Calculated properties

| Crystal | Space group | Case | Method | Remark | Calculated bandgap energy [eV] | lab value |
|---|---|---|---|---|---|---|
| CaAs2 | No. 98 | - | HSE | - | 0.88 | - |
| Li2ZnSiS4 | No. 7 | - | HSE | - | 4.70 | Li2ZnSiS4 (orthorhombic): band gap 3.9 eV |
| CaMoN3 | No. 12 | - | HSE | - | 1.87 | - |
| wulfenite (PbMoO4) | I41/a | start: r²SCAN | GW (G0W0@r2SCAN) | - | 4.40 | - |
| In2V2O7 | C2/m | - | r2SCANh | - | 1.41 | - |
| TlCu2TaS4 | No. 40 | - | an optimally tuned hybrid with spin-orbit coupling | - | 2.82 | - |
| Cu2InGaTe4 | No. 82 | - | HSE | - | 1.22 | Cu2InGaTe4 (alloy, I-42d): band gap 1.27 eV (film, optical absorption) |
| CrAsS3 | No. 2 | - | HSE | - | 1.28 | - |
| WAs14O24 | P1 | - | HSE | - | 4.86 | - |
| BaAgSF | P4/nmm | - | HSE | - | 2.59 | - |
| In2SnTe | No. 122 | - | HSEsol | - | 0.36 | - |
| stannite Cu2ZnSiS4 | I-42m | - | r²SCAN | - | 1.65 | Cu2ZnSiS4 (α): band gap 3.0 eV (approximate value) |
| 3R-TaS2 | - | - | vdW-DF-cx | - | 0.00 | - |
| Sb2Se2S | Pnma | - | HSE06+D3 | - | 1.49 | Sb2Se2S (alloy, Pnma): band gap 1.25 eV (nanostructure, optical absorption) |
| NbAs3O8 | Pc | - | an optimally tuned hybrid with spin-orbit coupling | - | 3.76 | - |
| Ag2HgGeS4 | No. 7 | - | HSE | - | 1.54 | - |
| Rb3BS3 | No. 14 | - | r²SCAN | - | 3.03 | - |
| NaSmS2 | No. 166 | - | HSE | 4f levels left out | 3.11 | - |
| V7Ge | No. 200 | - | r2SCAN+rVV10 | - | 0.00 | - |
| YInO3 | No. 148 | - | DD-RSH-CAM with spin-orbit coupling | - | 5.80 | YInO3 (P63cm): band gap 3.8 eV (powder, diffuse reflectance edge) |
| ZnGeAsP | I212121 | - | r2SCANh | - | 1.70 | - |
| Rb3Au3As2 | R-3m | - | QSGW | - | 2.47 | - |
| S | No. 148 | - | DD-RSH-CAM | - | 3.54 | S (orthorhombic, Fddd): band gap 2.6 eV |
| In3GaSb4 | No. 215 | - | HSE | - | 0.40 | - |
| GeSiS3 | No. 14 | - | r2SCAN+rVV10 | - | 2.33 | - |
| B2O3-II | - | - | HSE | - | 10.64 | B2O3 (amorphous): optical gap 7.2 eV |
| Ag2BeSiTe4 | No. 82 | - | an optimally tuned hybrid with spin-orbit coupling | - | 1.81 | - |
| chalcopyrite MgSnAs2 | - | - | DD-r2SCANH with spin-orbit coupling | - | 1.40 | - |
| PrPd3O4 | No. 223 | - | r²SCAN | 4f levels left out | 0.00 | - |
| ScAl3N4 | Amm2 | - | DD-r2SCANH | - | 4.86 | - |
| Al2CO | No. 166 | - | an optimally tuned hybrid | - | 2.13 | - |
| SrPb2SnTe4 | No. 166 | - | HSE | - | 1.17 | - |